Computed values

Al2 Ga3 Sb5 in C2 by PBE => average volume per atom 30.1 Å3/atom
Ge1 Ni4 Si3 in R3, -3% equibiaxial strain in (0001) by PBEsol => average volume per atom 11.2 Å3/atom
Ge1 O8 Si3 in P3 by PBE => average volume per atom 16.5 Å3/atom
Al2 Cl1 Ga2 La3 in Cm, -0.8% [010] uniaxial strain by PBEsol => average volume per atom 23.4 Å3/atom
copper monoxide (CuO) in Cmce, -2.4% equibiaxial strain in (001) by r²SCAN+rVV10 => average volume per atom 9.7 Å3/atom; vs experiment: unstrained CuO (C2/c): volume 9.85 Å³/atom (diffraction)
Co7Rh in Amm2 by MACE-MPA-0 (machine-learned potential) => average volume per atom 11.4 Å3/atom
Ag1 Cu7 O4 in C2/m, +4.5% equibiaxial strain in (001) by PBE => average volume per atom 13.9 Å3/atom
N2 Ti1 Zr1 in P-6m2 by AM05 => average volume per atom 10.5 Å3/atom
ZrTi3V2N6 in Pmm2, -0.8% biaxial strain in the (001) plane by PBEsol => average volume per atom 9.4 Å3/atom
ZrTi3O8 in C222, +1% uniaxial strain along [010] by r²SCAN+rVV10 => average volume per atom 12.1 Å3/atom
AgAlSi2N4 in I-4 by PET-OMAD-S+D3(BJ) (machine-learned potential) => average volume per atom 10.3 Å3/atom
C2 V1 Zr1 in R-3m, -3.6% [11-20] uniaxial strain by PET-OMAD-S (machine-learned potential) => average volume per atom 10.4 Å3/atom
InGa2As3 in Imm2, +1.5% uniaxial strain along [001] by SevenNet-0 (machine-learned potential) => average volume per atom 25.8 Å3/atom
Ge1 Si1 in R3m, -0.5% equibiaxial strain in (11-20) by PBEsol => average volume per atom 21.1 Å3/atom
Ag3 Cu3 Sn2 in Pmm2, under 2.5 GPa pressure by MACE-MPA-0 (machine-learned potential) => average volume per atom 16.6 Å3/atom
Ge2 S1 Se1 in P4/mmm by PBEsol => average volume per atom 20.3 Å3/atom
In2AsP in P-4m2 by PBEsol => average volume per atom 21.0 Å3/atom
LaOs4Sb12 in Im-3 by MACE-MPA-0 (machine-learned potential) => average volume per atom 24.5 Å3/atom
ZrHfN2 in Pmmn by PBE => average volume per atom 11.9 Å3/atom
SnGe4Si in P3m1, -0.75% biaxial strain in the (11-20) plane by PBE => average volume per atom 25.0 Å3/atom
C2 Ge1 Pb3 in I-4m2 by r2SCAN => average volume per atom 21.4 Å3/atom
ZrSnHf2Si4O16 in Immm by PBE => average volume per atom 10.4 Å3/atom
hexagonal tungsten mononitride in P-6m2, +3% equibiaxial strain in (0001) by PET-MAD-S 1.6 (machine-learned potential) => average volume per atom 10.5 Å3/atom; vs experiment: unstrained WN (P-6m2): volume 10.23 Å³/atom (diffraction)
rock-salt PbSe in Fm-3m, -1% biaxial strain in the (001) plane by PBE+rVV10L => average volume per atom 28.9 Å3/atom; vs experiment: unstrained PbSe (Fm-3m): volume 28.71 Å³/atom (diffraction)
In1 N3 Sc2 in I4/mmm by PBE => average volume per atom 12.1 Å3/atom
fluorite-type SnO2 in Fm-3m by LAK => average volume per atom 11.1 Å3/atom; vs experiment: SnO2 (P42/mnm): volume 11.91 Å³/atom (diffraction)
AlB2-type calcium disilicide by PET-OMAD-S (machine-learned potential) => average volume per atom 19.8 Å3/atom; vs experiment: CaSi2 (P-3m1): volume 22.25 Å³/atom (diffraction)
Nb1 P2 Ta1 in Imm2, +1% equibiaxial strain in (100) by PBEsol => average volume per atom 15.7 Å3/atom
strontium tin oxide (SrSnO3) in Imma, -0.75% equibiaxial strain in (001) by PBE => average volume per atom 13.6 Å3/atom; vs experiment: unstrained SrSnO3 (Pnma): volume 13.13 Å³/atom (diffraction)
Pd3AuInSn in P3m1 by PBE => average volume per atom 17.6 Å3/atom
B32 LiIn by PBEsol => average volume per atom 19.5 Å3/atom; vs experiment: volume 19.53 Å³/atom (diffraction)
TiCu in P3m1 by PBE => average volume per atom 14.7 Å3/atom; vs experiment: TiCu (P4/mmm): volume 14.08 Å³/atom (diffraction)